Simulation summary

r²SCAN predicts that NiCu [P-6m2] has an atomic volume of 11 Å3/atom.
GGA-PBE predicts that tin dioxide (SnO<sub>2</sub>) [Fd-3m] (remark: without LO-TO splitting) has a top zone-centre optical mode of 920 cm⁻¹. In the lab, SnO2 (rutile, P42/mnm) shows a highest zone-centre phonon of 779.2 cm⁻¹ (powder, Raman).
LDA predicts that NbMo<sub>2</sub>WSe<sub>8</sub> [Pmm2] ((010)-plane biaxial strain: +1.5%, cell clamped out of plane) has a calculated band gap of 0.0 eV.
PET-OMat-S (machine-learned potential) gives LaPt<sub>2</sub>GeSn [Pmm2] an atomic volume of 22 Å3/atom.
rev-vdW-DF2 predicts that Mn<sub>2</sub>Sb<sub>2</sub>O<sub>5</sub> [P-3m1] (under an applied pressure of 3 GPa) has a lattice parameter along the a axis of 3.326 Å, a lattice constant c of 12.32 Å, a theoretical density of 6.095 g cm⁻³, a mean nearest-neighbour distance of 2.200 Å, a shortest center-to-vertex distance in the Sb coordination polyhedron of 2.179 Å and a distance from antimony to the furthest atom in its first coordination sphere of 2.179 Å.
GGA-PBEsol predicts that WTaSi4 [Cmmm] (remark: doubtful: it includes the strain energy of another functional's geometry) has a ΔE<sub>f</sub> of -0.5 eV atom⁻¹.
GGA-PBEsol predicts that manganese telluride (MnTe) [Fm-3m] (ferromagnetic configuration) has an atomic volume of 22 Å3/atom. Measurements on MnTe (P63/mmc) find a volume of 25.20 Å³/atom (diffraction).
SevenNet-l3i5+D3(BJ) (machine-learned potential) predicts that CaSnO2 [P4mm] (on the lattice of PbSnO2) (remark: without LO-TO splitting) has a top zone-centre optical mode of 456 cm⁻¹.